DFT results

r²SCAN+rVV10 run on Mo4S2Se3Te3 (P3m1) (remark: without LO-TO splitting) finished: highest zone-center phonon frequency = 420 cm-1
HSE06 run on VWNb₂O₈ (C2/m) (remark: not the ground state) finished: largest spin moment on one atom = 1.587 μB
PBE0@PBE run on InPS₄ (I-4), [001] axis strained uniaxially by -1.5% finished: theoretical smallest direct gap = 4.251 eV; vs measured: unstrained InPS4 (I-4): band gap 3.44 eV
RPBE run on Hg2SSe (R-3m), on the lattice of Cd2SSe finished: density of states within about 0.2 eV of the Fermi level = 0.476 states/eV per atom, mean Fermi velocity = 5.187 10⁵ m/s
PET-OMat-S (machine-learned potential) run on Pd₄Pt₂Ge₂Si (Pm) finished: lowest optical phonon at the zone centre (negative if imaginary) = 32.86 cm⁻¹
LDA run on YIn₂ScN₄ (C2/m) finished: mean electron effective mass = 0.20 m_e
revPBE run on In₂Sc₄SbAs (P4/mmm) finished: formation energy = -0.56 eV/atom
PBE run on Al₄P₂AsSb (P-42m), [110] axis strained uniaxially by -2.4% finished: lattice constant a = 5.672 Å, lattice constant c = 5.809 Å, density = 3.258 g/cm³, mean distance to the nearest neighbour = 2.443 Å, shortest distance from Al to its first shell of neighbours = 2.406 Å, longest distance from Al to its first shell of neighbours = 2.604 Å
PBEsol run on ZnLi₆Cl₈ (Fm-3m) finished: mean electron effective mass = 0.48 m_e
PBE run on Ga₃Ag₃Ca₂ (Pm), (010) in-plane biaxial strain of +3%, no out-of-plane cell relaxation finished: mean distance to the nearest neighbour = 2.915 Å, shortest distance from Ca to its first shell of neighbours = 3.227 Å, longest distance from Ca to its first shell of neighbours = 4.000 Å
PBE run on VCaPbO₄ (I4mm) finished: net magnetic moment = 0.13 μB/atom
r2SCAN run on ZrTaWN3 (P3m1), at 20 GPa finished: lattice constant a = 3.080 Å, lattice constant c = 7.549 Å, density = 13.34 g/cm³, mean distance to the nearest neighbour = 2.154 Å, shortest distance from W to its first shell of neighbours = 2.124 Å, longest distance from W to its first shell of neighbours = 2.183 Å
r²SCAN+rVV10 run on CsCl-type AlRu, [001] axis strained uniaxially by -1.6% finished: density of states within about 0.2 eV of the Fermi level = 0.742 states/eV per atom, mean Fermi velocity = 5.884 10⁵ m/s, energy relative to the unstrained cell = 2.847 meV/atom, uniaxial stress, positive in tension = -4.257 GPa
SevenNet-l3i5 (machine-learned potential) run on KNaSbNbO₆ (Pmmm) finished: lowest optical phonon at the zone centre (negative if imaginary) = -111.9 cm⁻¹
r2SCAN run on AlN, +3% biaxial strain parallel to (0001) finished: volume = 10.8 Å³/atom; vs measured: unstrained AlN (P63mc): volume 10.43 Å³/atom (diffraction)
PET-MAD-S 1.6 (machine-learned potential) run on InGaAsN (R3m) finished: lowest optical phonon at the zone centre (negative if imaginary) = 63.29 cm⁻¹
r2SCAN run on Ca₂SeSO₂ (R3m) finished: hole mass (harmonic mean over directions) = 0.752 m_e
PET-OMat-S (machine-learned potential) run on GeBiSbS₄ (I-4m2) finished: volume = 24.2 Å³/atom
PBEsol run on Ga3PAs2 (P3m1), -3% uniaxial strain along [1-100], other dimensions held finished: mean electron effective mass = 0.29 m_e
SevenNet-0 (machine-learned potential) run on Co₅Ir₃ (Fmm2), -1.2% biaxial strain parallel to (100) finished: volume = 12.1 Å³/atom
Tersoff (force field) run on CSi₃ (P3m1), +2.4% [0001] uniaxial strain, lateral dimensions fixed finished: energy relative to the unstrained cell = 7.826 meV/atom, uniaxial stress, positive in tension = 7.074 GPa
r2SCAN run on Ir₄Co₃BaO₁₂ (Im-3) finished: largest spin moment on one atom = 2.260 μB
PBE run on WTiBa₂O₆ (P4/mmm) finished: formation energy = -2.78 eV/atom
PBE run on Nb₂TaN₃ (Cm), -1.5% biaxial strain parallel to (001) finished: longest distance from N to its first shell of neighbours = 2.267 Å, strain normal to the (001) plane = 0.908 %
WC run on ordered Sn₀.₅Ge₀.₅ (P3m1) finished: density of states within about 0.2 eV of the Fermi level = 0.122 states/eV per atom
r²SCAN+D3(BJ)-ATM run on VGaMg₂P₄ (I-4) finished: formation energy = -0.42 eV/atom
LDA run on Ge finished: volume = 22.9 Å³/atom; vs measured: volume 22.64 Å³/atom (298 K, diffraction)
PBEsol run on Ga₂InScO₆ (R3), [1-100] axis strained uniaxially by -3.6% finished: volume = 10.8 Å³/atom
MACE-MPA-0 (machine-learned potential) run on Zn₃SeTe₂ (I-4m2) finished: shear modulus (Hill average) = 21.44 GPa, Young's modulus (Hill average) = 55.97 GPa, elastic constant C11 = 82.21 GPa, elastic constant C12 = 22.66 GPa, elastic constant C13 = 39.26 GPa, elastic constant C33 = 64.74 GPa
PET-OMat-S (machine-learned potential) run on ordered HfGe₀.₅Sn₀.₅ (R3m) finished: bulk modulus = 84 GPa
PBE+U run on Hf₂MnKF₁₁ (P-1) finished: net magnetic moment = 0.33 μB/atom
PET-MAD-S 1.6 (machine-learned potential) run on Zn₃PbMgS₅ (R3m) (remark: without LO-TO splitting) finished: highest zone-center phonon frequency = 376 cm-1